Simulation summary

We ran r2SCAN on La2CaO4 in I-42d and found that its formation enthalpy is -3.46 eV atom⁻¹.
We ran r2SCANh on ScMg3Al5C6 in Cm and found that its formation enthalpy is -0.23 eV atom⁻¹.
We ran r2SCAN on Sn4Si25 in I-4 (no spin) and found that its formation enthalpy is 0.11 eV atom⁻¹.
We ran r2SCAN on NaCl-type BiSm and found that its formation enthalpy is -1.19 eV atom⁻¹. In experiments on it, the formation enthalpy is -215.9 kJ/mol (powder, 300 K, direct isoperibolic reaction calorimetry).
We ran r2SCAN+rVV10 on RhBiSe in P213 and found that its formation enthalpy is -0.50 eV atom⁻¹.
When Al2PN in I-42d is calculated with r2SCAN, the formation enthalpy is -0.99 eV atom⁻¹.
We ran r2SCAN+rVV10 on Zr2O3 in Pnma and found that its formation enthalpy is -3.44 eV atom⁻¹.
When BiNaCl4 in P21212 is calculated with r2SCAN+rVV10, the formation enthalpy is -1.53 eV atom⁻¹.
When GaCs6Sb3 in P63/mmc is calculated with HSE06+D3, the formation enthalpy is -0.54 eV atom⁻¹.
We ran r2SCAN on Ir3AgO8 in Immm and found that its formation enthalpy is -0.71 eV atom⁻¹.
We ran PBEsol on CuPt2Ti3O in Fd-3m and found that its formation enthalpy is -1.29 eV atom⁻¹.
We ran r2SCAN on Nb2TaO3 in P4/mmm and found that its formation enthalpy is -2.20 eV atom⁻¹.
We ran r2SCAN+rVV10 on Sn2HgMgAs4 in I-4 and found that its formation enthalpy is -0.22 eV atom⁻¹.
When InDyI3Br in P-1 is calculated with r2SCAN+rVV10, the formation enthalpy is -1.31 eV atom⁻¹.
We ran r2SCAN+rVV10 on LaNa2SbS4 in C2 and found that its formation enthalpy is -1.48 eV atom⁻¹.
When GaAlP2 in P-4m2 is calculated with r2SCAN, the formation enthalpy is -0.63 eV atom⁻¹.
When GaNdSrGeO6 in P-1 is calculated with r2SCAN, the formation enthalpy is -2.71 eV atom⁻¹.
We ran r2SCAN on GeSe in R3m and found that its formation enthalpy is -0.17 eV atom⁻¹. In experiments on GeSe (Pnma), the formation enthalpy is -50.3 kJ/mol (298.15 K).
We ran r2SCAN on HgSrNaKSbAs in Pmc21 and found that its formation enthalpy is -0.77 eV atom⁻¹.
When LiYFeH6 in F-43m is calculated with r2SCAN, the formation enthalpy is -0.54 eV atom⁻¹.
We ran HSE06 on CaMgCd2Te4 in Pmn21 and found that its formation enthalpy is -0.94 eV atom⁻¹.
When ordered K0.5Na0.5Au2 in F-43m is calculated with BEEF-vdW, the formation enthalpy is -0.34 eV atom⁻¹.
When AgHg2GaSCl3 in P-1 is calculated with HSEsol, the formation enthalpy is -0.70 eV atom⁻¹.
We ran r2SCAN on Pt3Ni3Co2Fe in Pmmm and found that its formation enthalpy is -0.18 eV atom⁻¹.
When Ga2Zn2La in I4/mmm is calculated with PBEsol, the formation enthalpy is -0.54 eV atom⁻¹.
We ran r2SCAN on MgNa3P in P4/nmm and found that its formation enthalpy is -0.44 eV atom⁻¹.
We ran r2SCAN+U on SnMnGeO6 in P42nm and found that its formation enthalpy is -1.87 eV atom⁻¹.
We ran r2SCAN on Ga12NiHo4 in Im-3m and found that its formation enthalpy is -0.60 eV atom⁻¹.
When MgSrO2 in Pnma is calculated with r2SCAN, the formation enthalpy is -2.87 eV atom⁻¹.
When NbSc3N4 in Pm-3m is calculated with PBEsol, the formation enthalpy is -1.92 eV atom⁻¹.
We ran r2SCAN+U on PdMn2O6 in Pnma and found that its formation enthalpy is -1.39 eV atom⁻¹.
When Sn2Ag2Ba in I4/mmm is calculated with r2SCAN, the formation enthalpy is -0.43 eV atom⁻¹.